half-Heusler TiCoSb: calculated and measured properties

Lattice constant a
- calculated, DFT (PBE): 5.89 Å
- calculated, PBE0: 5.814 Å
- calculated, RPBE: 5.937 Å
- calculated, DFT-LDA: 5.765 Å
- calculated, DFT (PBEsol): 5.817 Å
- calculated, HSE06 hybrid DFT: 5.815 Å
- calculated, rev-vdW-DF2: 5.859 Å
- calculated, r2SCAN0: 5.943 Å
- calculated, r2SCANh: 5.828 Å
- calculated, OFR2: 5.83 Å
- calculated, LAK: 5.933 Å
- calculated, revPBE+D3: 5.787 Å
- calculated, r2SCAN meta-GGA: 5.853 Å
- calculated, MS2: 5.834 Å
- experiment: 5.883 Å (C1b half-Heusler, X-ray powder diffraction)
- experiment: 5.882 Å (half-Heusler, MgAgAs type, ceramic, 300 K, X-ray powder diffraction with Ge standard)

Highest zone-center phonon (calculated without LO-TO splitting)
- calculated, MACE-MPA-0 (machine-learned potential): 231.9 cm⁻¹
- calculated, PET-OMAD-S (machine-learned potential): 248.5 cm⁻¹
- calculated, rev-vdW-DF2: 252.7 cm⁻¹
- calculated, r2SCAN meta-GGA: 261.1 cm⁻¹
- calculated, DFT (PBE): 251.2 cm⁻¹
- calculated, LDA+U+SOC: 265.9 cm⁻¹
- calculated, DFT (PBEsol): 264 cm⁻¹
- experiment: 264 cm⁻¹ (half-Heusler, 300 K, Raman spectroscopy)

Transverse speed of sound
- calculated, revPBE: 3.18 km/s
- calculated, r2SCAN+D3: 3.39 km/s
- calculated, revPBE+D3: 3.35 km/s
- calculated, RPBE: 3.17 km/s
- calculated, DFT-LDA: 3.28 km/s
- calculated, r2SCAN+D4: 3.37 km/s
- calculated, BEEF-vdW: 3.17 km/s
- calculated, vdW-DF2: 2.93 km/s
- calculated, rVV10: 3.14 km/s
- calculated, r2SCAN meta-GGA: 3.35 km/s
- calculated, r2SCAN+rVV10: 3.37 km/s
- calculated, DFT (PBE): 3.18 km/s
- calculated, LAK: 3.44 km/s
- calculated, DFT (PBEsol): 3.264 km/s
- experiment: 3.23 km/s (half-Heusler, ceramic)
- experiment: 3.237 km/s

Lattice thermal conductivity at 300 K
- calculated, Boltzmann equation in r2SCAN: 24.97 W/(m K)
- calculated, r2SCAN meta-GGA: 24.72 W/(m K)
- calculated, PET-OMAD-S (machine-learned potential): 18.43 W/(m K)
- calculated, PET-OMat-S+D3(BJ) (machine-learned potential): 26.6 W/(m K)
- calculated, PET-MAD-S 1.6 (machine-learned potential): 25.23 W/(m K)
- calculated, Boltzmann equation in the hybrid HSE06, by the Boltzmann equation in HSE06: 26.87 W/(m K)
- calculated, Boltzmann equation in PET-MAD (on a structure that the potential relaxed and DFT didn't), by the Boltzmann equation in a learned potential: 25.4 W/(m K)
- calculated, DFT (PBEsol): 24.55 W/(m K)
- experiment: 12 W/(m K) (thermal conductivity, 300 K)
- experiment: 24 W/(m K) (thermal conductivity, half-Heusler, 298 K)
- experiment: 25 W/(m K) (thermal conductivity, half-Heusler, 323 K, undoped)
- experiment: 8.07 W/(m K) (thermal conductivity, half-Heusler, 300 K, lattice part, electronic part subtracted by Wiedemann-Franz law)

Young's modulus
- calculated, OFR2: 211 GPa
- calculated, LAK: 215 GPa
- calculated, r2SCAN+rVV10: 220 GPa
- calculated, r2SCAN+D4: 220 GPa
- calculated, r2SCAN meta-GGA: 215 GPa
- calculated, DFT (PBE): 193 GPa
- calculated, HSE06 hybrid DFT: 223 GPa
- calculated, DFT-LDA: 219 GPa
- calculated, PET-OMAD-S (machine-learned potential): 186 GPa
- calculated, HSE06+D3: 250 GPa
- calculated, AM05: 211 GPa
- calculated, MS2: 217 GPa
- calculated, DFT (PBEsol): 210 GPa
- calculated, PBE0: 226 GPa
- experiment: 196 GPa (sound velocities)

Debye temperature
- calculated, PBE0: 443 K
- calculated, r2SCAN+rVV10: 437 K
- calculated, vdW-DF2: 368 K
- calculated, vdW-DF3-opt2: 414 K
- calculated, PBE+D3: 428 K
- calculated, DFT-LDA: 432 K
- calculated, r2SCAN meta-GGA: 433 K
- calculated, PET-OMAD-S (machine-learned potential): 399.2 K
- calculated, DFT (PBEsol): 426 K
- calculated, DFT (PBE): 409.7 K
- calculated, HSE06 hybrid DFT: 440 K
- calculated, rev-vdW-DF2: 412 K
- calculated, HSE06+D3: 462 K
- calculated, r2SCANh: 443 K
- experiment: 417 K (half-Heusler, from elastic constants, sound velocity measurement)